Computed values

According to RPBE, lithium aluminium oxide [P41212, no. 92] has a unit-cell parameter a of 5.283 Å and a cell parameter along the c axis of 6.364 Å. Experimentally, LiAlO2 (P41212) has a = 5.169, c = 6.268 Å (γ).
According to DFT (PBE), rhombohedral chromic bromide has an E_f of -0.8 eV atom⁻¹. In experiments on it, the formation enthalpy is -427 kJ/mol (298 K).
According to revTPSS, α-cuprous azide has an average volume per atom of 12 Å³ per atom.
According to vdW-DF2, rock-salt VN [Fm-3m] has an average volume per atom of 9 Å³ per atom. When it is measured, the volume is 8.82 Å³/atom (293 K, diffraction).
At the r2SCAN+rVV10 level, zircon-type holmium(III) phosphate shows a K_0 of 166 GPa. Measurements on HoPO4 (I41/amd) find a bulk modulus of 152 GPa (zircon, single crystal, 300 K, high-pressure single-crystal XRD).
According to rev-vdW-DF2, Sm2Ti2O5S2 [I4/mmm, no. 139] has an average volume per atom of 15 Å³ per atom. When it is measured, the volume is 15.22 Å³/atom (diffraction).
According to PET-MAD (a learned potential that was trained on r2SCAN), at its own relaxed structure and not DFT's, NaCl-type argentous fluoride has an E_f of -1.2 eV atom⁻¹. In experiments on AgF (Fm-3m), the formation enthalpy is -205 kJ/mol (at 298 K, from a thermochemical table).
At the HSE06 hybrid DFT level, FeBr2 [P-3m1] shows an average volume per atom of 29 Å³ per atom. Experimentally, it has a volume of 25.63 Å³/atom (293 K, diffraction).
At the B3LYP level, Cs2ZnGe3S8 [P21/c] (remark: it relaxed far from the starting structure) shows an E_f of -0.8 eV atom⁻¹.
At the r2SCAN+D3 level, schafarzikite (FeSb2O4) (remark: D3 may have made this false; in its own antiferromagnetic order) shows a magnetization M of 0.0 μ_B/atom.
At the vdW-DF3-opt2 level, calcium tantalum oxynitride [Pmc21, no. 26] shows an average volume per atom of 12 Å³ per atom.
According to r2SCAN+D3, L21 Co2FeSi has a magnetization M of 1.5 μ_B/atom. Measurements on it find a saturation moment per atom of 1.5 μB (Heusler L2_1, low temperature magnetometry).
At the LAK level, AuCl3 [P21/c] shows an average volume per atom of 27 Å³ per atom. As measured, it has a volume of 26.81 Å³/atom (diffraction).
At the r2SCAN+D4 level, triclinic cupric tungstate shows an E_f of -1.8 eV atom⁻¹. As measured, it has a formation enthalpy of -1105 kJ/mol (298 K).
According to DD-r2SCANH with spin-orbit coupling, PbCu2O2 [C2/c, no. 15] (geometry optimized with r2SCAN) has a calculated band-gap energy of 1.5 eV. Experiment gives it a band gap of 1.7 eV (powder, optical measurement).
According to revTPSS, sodium octaborate [P21/c, no. 14] has an E_f of -2.4 eV atom⁻¹. Measurements on it find a formation enthalpy of -5902.8 kJ/mol, or -2.6599 eV/atom (298 K).